Computed values

formula; symmetry; case; method; theoretical band-gap energy [eV]; measured
TiS2; #12; two-dimensional (2D) nanosheet, 3 layers; rVV10; 0.0; TiS2 (P-3m1): band gap = 1.0 eV (film, 1 layer, ARPES)
Sc2IrCo(110) slab; #225; 4.4 Å film; HISS; 0.0; -
Ca3InGa; #63; -; r2SCAN+D4; 0.0; -
ZrPd4Zn5; #123; -; HSE12s; 0.0; -
BaCdOS; -; (11-20) surface slab, about 8 Å thick (on the ordered crystal's own axes), with Pb for the outermost Ba; DFT-PBEsol; 2.5; -
Ca3Cu3AsPSb; #190; -; DFT-r2SCAN; 0.0; -
Li2CeN2(10-11) slab; #164; 10.7 Å film; LAK; 1.6; -
ordered Li4Sn0.5Ge0.5O4; #38; -; DFT (LDA); 3.2; -
cubic CaSiO3 perovskite; #221; -; DFT-HSE06; 5.9; -
ordered Cd0.4Zn0.6Se0.4Te0.6(010) slab; #8; 6.4 Å film; N12-SX; 2.5; -
Na2PdH6(111) slab; #225; 4.2 Å film; DFT-HSE06; 4.6; -
Mg2TaN3(010) slab; #12; 9.2 Å film; DFT-PBEsol; 0.5; -